crystal, space group, functional, remark, enthalpy of formation [eV atom⁻¹], expt.
cubic titanium disulfide, Fd-3m, SevenNet-0 (machine-learned potential), -, -1.28, TiS2 (P-3m1): formation enthalpy -407.1 kJ/mol (298 K)
Pd3In4, I4/mmm, DFT-LDA, -, -0.43, -
titanium aluminide, P3m1, r2SCAN meta-GGA, -, -0.11, TiAl (P4/mmm): formation enthalpy -80.2 kJ/mol
ordered Sc0.5In0.5N, C2, SevenNet-0 (machine-learned potential), -, -0.85, -
Ta2PdS6, C2/m, rev-vdW-DF2, -, -1.07, -
ordered Ta0.25Nb0.75N, Pmm2, DFT (PBE), -, -1.14, -
ScH2F, P4/mmm, DFT (PBEsol), -, -1.42, -
pyrochlore SbAgO3, -, DFT (PBE), doubtful: it includes the strain energy of another functional's geometry, -0.76, -